evGW0@r²SCAN predicts that hexagonal close-packed argon (at 8 GPa) has a theoretical min. direct gap of 14.05 eV. As measured, Ar (solid, Fm-3m) at ambient pressure has a band gap of 14.16 eV. HISS gives CaZr2SO8 [Cmmm] a theoretical min. direct gap of 4.763 eV, a harmonic mean of the directional hole effective masses of 2.574 m0, a shear modulus (VRH average) of 106.1 GPa, a polycrystalline Young's modulus (Hill) of 274.4 GPa, a Voigt-Reuss-Hill Poisson ratio ν_VRH of 0.293 and a polycrystalline longitudinal sound velocity of 8.748 km s⁻¹. DFT (PBEsol) predicts that orthorhombic barium metatitanate (+3.38% shear strain between [100] and [001]) has a theoretical min. direct gap of 2.574 eV. Experimentally, unstrained BaTiO3 (tetragonal, P4mm) has a smallest direct gap of 3.05 eV (single crystal, 298 K, from k^2 extrapolation, optical absorption edge). vdW-DF-cx gives α-nitrogen (N) (at 2 GPa) a theoretical min. direct gap of 6.668 eV. In experiments on N2 (Pa-3), the optical gap is 8.5 eV (film, 6 K, VUV absorption).